LDA gives CsTlTiF6 [P3m1] (remark: doubtful: it relaxed to a cell whose proportions differ from the given one's by over 8%) a ΔHf of -3.18 eV atom⁻¹. LDA gives InGaNAs [R3m] a ΔHf of 0.09 eV atom⁻¹. PBE gives InPbTe2 [P4/mmm] (remark: doubtful: it includes the strain energy of another functional's geometry) a ΔHf of -0.31 eV atom⁻¹. r2SCAN predicts that Nb2WV3C3 [R3] has a ΔHf of -0.50 eV atom⁻¹. r²SCAN+rVV10 predicts that Ti2N2ClBr [Pmm2] has a ΔHf of -1.82 eV atom⁻¹. revPBE gives Ni2GeSi [Pmn2_1] (remark: doubtful: it includes the strain energy of another functional's geometry) a ΔHf of -0.36 eV atom⁻¹. PBE+D3(BJ) predicts that a sheet of WMoSe4 [C2/m] (1 layer) has a ΔHf of -0.51 eV atom⁻¹. PBE+D3(BJ) predicts that Al4B4N4As3P [P-6m2] has a ΔHf of -0.24 eV atom⁻¹. PET-OMat-S+D3(BJ) (machine-learned potential) predicts that a two-dimensional (2D) nanosheet of InGaSSe [R3m] (1 layer) has a ΔHf of -0.48 eV atom⁻¹. PBEsol predicts that PdSn4 [Ccce] has a ΔHf of -0.29 eV atom⁻¹. Measurements on PdSn4 (Ccce) find a formation enthalpy of -135 kJ/mol. PBE predicts that zirconium pyrophosphate [Pa-3] has a ΔHf of -2.67 eV atom⁻¹. PBE predicts that a two-dimensional (2D) nanosheet of TiMoTe2Se2 has a ΔHf of -0.58 eV atom⁻¹.